Simulation summary

1. WS2, sheet, -0.5% biaxial strain in its plane: Stillinger-Weber (force field) (remark: without LO-TO splitting) ω_max(Γ) 486 cm⁻¹
2. rhombohedral As1 K4 P1 Zn1 (R3m): LDA (remark: doubtful: it includes the strain energy of another functional's geometry) formation enthalpy -0.43 eV atom⁻¹
3. ScGaAlN3 (P3m1): PBEsol minimum optical phonon frequency ω_min at the Γ point (imaginary modes negative) 134.8 cm⁻¹, one-third of the trace of the high-frequency dielectric tensor 8.001, static refractive index n(0) averaged over directions 2.829
4. hexagonal Mn3 Sn1 (P63/mmc): SCAN+rVV10 computed energy band gap 0.00 eV
5. SrMoO4 (I41/amd): LAK (remark: doubtful) harmonic average of the effective mass of holes over crystal directions 9.126 m_e
6. triclinic C14H18Br2At2N2 (P-1): r2SCAN+D4 (remark: doubtful) CBM effective mass 4.61 m_e
7. orthorhombic C1 O2 (Pbcn), at 4.5 GPa: PBEsol+D3(BJ) CBM effective mass 0.80 m_e
8. BaAgN (C2/c), +1.2% uniaxial strain along [010]: r2SCAN maximum first-shell bond length around barium 2.956 angstrom, ⟨ε_⊥⟩ -0.408 %
9. Sr4CaZn (P4/mmm): r2SCAN incompressibility 16 GPa
10. rhombohedral CH6F6N3As (R-3m), at 4.5 GPa: B3LYP computed energy band gap 4.99 eV
11. triclinic C18H10Cl2O2S2 (P-1), -0.75% uniaxial strain along [100]: HSE06+D3 V/N 11.4 Å^3/atom [measured: unstrained C18H10Cl2O2S2 (P-1): volume 11.20 Å³/atom (130 K, diffraction)]
12. tetragonal Cr1 Nb7 (I4/mmm): r2SCAN computed energy band gap 0.00 eV